DFT results

rutile ZnF2 (P42/mnm)
functional: PET-MAD-S 1.6 (machine-learned potential)
average volume per atom: 11.5 Å³ per atom
experimental value: volume = 11.55 Å³/atom (diffraction)

LuNi₂ Laves phase
functional: GGA-PBE
average volume per atom: 14.9 Å³ per atom
experimental value: volume = 14.69 Å³/atom (diffraction)

Pt₂Ga₃ (P3̄m1), biaxially strained by +1.5% in the (0001) plane
functional: r²SCAN
average volume per atom: 16.6 Å³ per atom
experimental value: unstrained Pt2Ga3 (P-3m1): volume = 15.95 Å³/atom (diffraction)

ZnAl₂Se₄ (zinc aluminum selenide) (I4̄)
functional: GGA-PBEsol
average volume per atom: 23.6 Å³ per atom
experimental value: volume = 23.58 Å³/atom (diffraction)